formula & space group & case & functional & remark & highest phonon wavenumber at q = 0 (without LO–TO splitting) [cm^-1] & experiment \\
\hline
orthorhombic Nb$_{6}$Cu$_{3}$Ag & Amm2 & (010)-plane biaxial strain: -2.25%, cell clamped out of plane & r2SCAN & without LO-TO splitting & 268 & - \\
RbAgGaF5 & Pmmm & - & r2SCAN+D4 & without LO-TO splitting & 567 & - \\
orthorhombic Mg$_{2}$GeO$_{4}$ (magnesium orthogermanate) & Imma & under uniaxial strain of -1% in the [001] direction & PET-OMat-S (machine-learned potential) & without LO-TO splitting & 754 & unstrained Mg2GeO4 (Fd-3m): highest zone-centre phonon 777 cm⁻¹ (powder, Raman) \\
tetragonal Rb$_{2}$Ca$_{2}$SbBi & P4mm & - & r2SCAN & without LO-TO splitting & 194 & - \\
TiCoGe & P63/mmc & on the lattice of MnCoGe & PET-OMat-S (machine-learned potential) & without LO-TO splitting & 394 & - \\
In3GaAl2P6 & Pmm2 & - & PET-OMAD-S (machine-learned potential) & without LO-TO splitting & 414 & - \\
orthorhombic Cd$_{5}$S$_{3}$SeTe & Imm2 & - & r2SCAN & without LO-TO splitting & 272 & - \\
monoclinic In$_{2}$PSb & C2/m & - & PET-OMAD-S (machine-learned potential) & without LO-TO splitting & 180 & - \\
monoclinic Ba$_{2}$AuIn$_{3}$ & Cm & - & PET-OMat-S (machine-learned potential) & without LO-TO splitting & 133 & - \\
tetragonal Al$_{2}$PAs & P-4m2 & - & PBEsol & without LO-TO splitting & 414 & - \\
BaOsO3 & Pm-3m & at 16 GPa & PBEsol & without LO-TO splitting & 720 & - \\
hexagonal lithium peroxide & - & under biaxial strain of -1% in the (11-20) plane & PBEsol & without LO-TO splitting & 831 & unstrained LiO (P63/mmc): highest zone-centre phonon 790 cm⁻¹ (powder, Raman) \\